Computed values

At the r2SCAN, with independent particles level, Ga2FeZr6 (space group P-62m, #189) shows an imaginary part of the film's refractive index at 248 nm of 2.55 and a n_film(248 nm) of 2.01. At the an optimally tuned hybrid (PBE-based, with a spin-orbit correction) level, Bi2Ge3O9 (space group P63/m, #176) shows a calculated direct–fundamental bandgap difference (optimally tuned hybrid functional) of 0.00 eV. At the r2SCAN level, TlCa3N (space group Pm-3m, #221) shows an atomic volume of 23.7 Å³/atom. At the AMSET, without screening, in r2SCAN with spin-orbit coupling level, Al2Cu2TeS3 (space group C2, #5) (temperature: 600, carriers: holes, doping: 19) shows a μ_h (AMSET, 600 K) of 10 cm² V⁻¹ s⁻¹, an AMSET-predicted Seebeck coefficient α at n_h = 10¹⁹ cm⁻³ and T = 600 K of 474 μV/K and a (S²σ)_max for hole doping (AMSET, T = 600 K) of 10.2 μW/(cm K²). At the DD-r2SCANH with spin-orbit coupling level, Cd2MgSe3 (space group Imm2, #44) shows a bandgap difference (lowest direct − fundamental, DD-r2SCANH) of 0.00 eV. At the AMSET without the carriers' screening of phonons (r2SCAN's bands fitted to HSE06's, with spin-orbit coupling) level, SnGa2Te (space group I-42d, #122) shows a polar optical phonon (POP) fraction of intrinsic hole scattering at 600 K of 80 %, a ratio of the maximum p-type power factor along the best axis to the worst-axis power factor at the same carrier concentration (AMSET, 600 K) of 1.0, a (S²σ)_max for hole doping along the highest-PF axis (AMSET, T = 600 K) of 37.1 μW/(cm K²), an AMSET electrical conductivity at 600 K for a hole concentration of 10¹⁹ cm⁻³ of 178 S/cm and a hole mobility at p = 10¹⁹ cm⁻³ and 600 K (AMSET) of 111 cm² V⁻¹ s⁻¹. According to strained cells' stresses (r2SCAN), ZnCu2GeSe2S2 (space group Pmn21, #31) has an AMSET input longitudinal modulus of 119 GPa. According to r2SCAN, the (211) face of Al2W3C (space group P4132, #213) has a work function φ of 4.18 eV. At the r2SCAN+U level, Fe2TlNa3O6 (space group C2/m, #12) shows an atomic volume of 11.6 Å³/atom. According to HSE06, MoMnN2 (space group Pbcm, #57) has a calculated smallest direct band-gap energy E_g,dir of 1.65 eV. At the r2SCAN level, ordered Mg0.125Zn0.875O (space group Cm, #8) shows a lattice thermal conductivity along the most conductive direction at 300 K (BTE, r2SCAN) of 28.34 W m-1 K-1 and a r2SCAN gain in phonon thermal conductivity at 300 K with all elements monoisotopic of 7.3 %. At the r2SCAN level, Gd2Ge2O7 (space group P1, #1) shows a modulus of rigidity (G) of 48 GPa and a Young's modulus of 126 GPa. At the r2SCAN level, D03 Fe3Ga (space group Fm-3m) shows an atomic volume of 12.2 Å³/atom. In experiments on Fe3Ga (Pm-3m), the volume is 12.45 Å³/atom (diffraction). According to r2SCAN, Ga2ZnTa (space group P4/mmm, #123) has a density of 10.48 g/cm^3, a formation energy with respect to competing phases of 116 meV atom⁻¹, a cohesive energy per atom of 3.87 eV/atom and a total density of states (TDOS) at E_F of 0.42 per eV per atom. At the r2SCAN+rVV10 level, the (0001) face of Cu3K3P2 (space group R-3m, #166) (remark: may be polar) shows a surface energy of 0.56 J m⁻². At the r2SCAN+rVV10 level, Cu2AsS4 (space group I-42m) shows a formation energy per atom of -0.19 eV/atom.